Calculated properties

We ran HSE06 on orthorhombic Mo2Pd5Ir in Amm2, no. 38 and found that its cell volume per atom is 15 A^3/atom.
We ran r2SCAN+rVV10 on cubic cadmium(II) oxide (CdO) in Pm-3n, no. 223 and found that its cell volume per atom is 20 A^3/atom. In experiments on CdO (Fm-3m), the volume is 12.94 Å³/atom (diffraction).
When trigonal Hf2PtS6 in P-3m1, no. 164 is calculated with optB88-vdW, the cell volume per atom is 21 A^3/atom.
We ran r2SCAN+D4 on orthorhombic SrO3 in Aea2, no. 41 (at a pressure of 15 GPa) and found that its cell volume per atom is 12 A^3/atom.
We ran PBEsol on tetragonal Hf3FeRh2 in P4/mmm, no. 123 and found that its cell volume per atom is 16 A^3/atom.
When trigonal InGa5P3Bi3 in P3m1, no. 156 is calculated with r2SCAN+SOC, the cell volume per atom is 27 A^3/atom.
When Sr2Ir in Fm-3m is calculated with TM, the cell volume per atom is 31 A^3/atom.
We ran HSE06 on orthorhombic Sr2Bi2O7 in Imma, no. 74 (uniaxial strain ∥ [001]: -1.6%) and found that its cell volume per atom is 15 A^3/atom.
When orthorhombic Ag2HgSiS2Se2 in Fmm2, no. 42 is calculated with PET-OMAD-S (machine-learned potential), the cell volume per atom is 23 A^3/atom.
When CsYCdCl6 in P312 is calculated with PBEsol, the cell volume per atom is 34 A^3/atom.
When BaCu3O4 in Cmmm (+1% biaxial strain in the (010) plane) is calculated with PBEsol, the cell volume per atom is 15 A^3/atom. Experiment gives unstrained BaCu3O4 (Cmmm) a volume of 14.97 Å³/atom (diffraction).
When cubic ordered Sc3Sn0.5Si0.5O in Fm-3m, no. 225 is calculated with WC, the cell volume per atom is 16 A^3/atom.
When CsCl-type CoSi in Pm-3m (+1% uniaxial strain along [001]) is calculated with HSE06, the cell volume per atom is 11 A^3/atom.
We ran LDA on monoclinic Cu2SiSTeSe in P2_1, no. 4 and found that its cell volume per atom is 20 A^3/atom.
When hexagonal MnCo5 in P-62m, no. 189 is calculated with MEAM (force field), the cell volume per atom is 11 A^3/atom.
When trigonal yttrium sesquiselenide (Y2Se3) in P-3m1, no. 164 is calculated with PBEsol, the cell volume per atom is 26 A^3/atom.